Formula & Symmetry & System & Functional & Remark & Result & lab value \\
\hline
tetragonal AlHf$_4$N$_4$ & No. 87 & - & MACE-MPA-0 (machine-learned potential) & without LO-TO splitting & top optical phonon 446 cm-1 & - \\
triclinic SeAt & No. 2 & - & HISS+SOC & - & calculated band gap 1.69 eV & - \\
orthorhombic CaAg$_2$GeS$_4$ & No. 23 & +1.5% uniaxial strain along [100] & HSE06 & - & calculated smallest direct gap 1.722 eV & - \\
tetragonal Cu$_2$ZnSnSe$_2$S$_2$ & No. 113 & 2 + 2 superlattice & PET-OMAD-S (machine-learned potential) & - & energy of formation -0.42 eV/atom & - \\
orthorhombic Cs$_4$K$_2$Rb$_2$SeS$_3$ & No. 42 & - & HSE06 & - & volume 42.5 Å³/atom & - \\
Ba2IrPdO6 & Fm-3m & - & PET-OMat-S (machine-learned potential) & not the ground state & shear modulus (Hill average) 21.79 GPa; Young's modulus (Hill average) 61.61 GPa; elastic constant C11 125.1 GPa; elastic constant C12 115.9 GPa; elastic constant C44 52.69 GPa; Poisson's ratio (Hill average) 0.414 & - \\
tetragonal FePt$_2$Ni & No. 123 & +1% biaxial strain in the (001) plane & r²SCAN & without LO-TO splitting & top optical phonon 228 cm-1 & - \\
monoclinic Ge$_3$O$_4$ & No. 14 & - & r2SCAN+rVV10 & - & longest distance from Ge to its first shell of neighbours 1.929 Å & - \\
Tl2ZrF6 & P-3m1 & +1% biaxial strain in the (0001) plane & PBEsol & - & energy relative to the unstrained cell 0.486 meV/atom; mean in-plane stress, positive in tension 0.446 GPa & - \\
cubic Rb$_2$NaMgF$_6$ & No. 225 & - & HSE06 & doubtful: the average over energy may be far from the value at the Fermi level itself, and can even change the other way & density of states within about 0.2 eV of the Fermi level 1.179 states/eV per atom & - \\
Heusler MnCo2Si & Fm-3m & -1% biaxial strain in the (001) plane & PBEsol & without LO-TO splitting & top optical phonon 332 cm-1 & - \\
RuO4 & C2/c & - & MACE-MPA-0+D3(BJ) (machine-learned potential) & - & lowest optical phonon at the zone centre (negative if imaginary) 45.54 cm⁻¹ & - \\
monoclinic Ba$_2$LaNbO$_6$ & No. 12 & - & PBEsol & - & volume 15.8 Å³/atom & volume 15.61 Å³/atom (300 K, diffraction) \\
cubic In$_6$Al$_2$O & No. 225 & - & r2SCAN+rVV10 & - & calculated band gap 0.00 eV & - \\
rhombohedral BaCaF$_2$ & No. 166 & +0.8% uniaxial strain along [11-20] & r²SCAN & - & energy relative to the unstrained cell 0.235 meV/atom; uniaxial stress, positive in tension 0.351 GPa & - \\
rock-salt MgSe & Fm-3m & -2% uniaxial strain along [111] & r²SCAN & - & volume 20.2 Å³/atom & - \\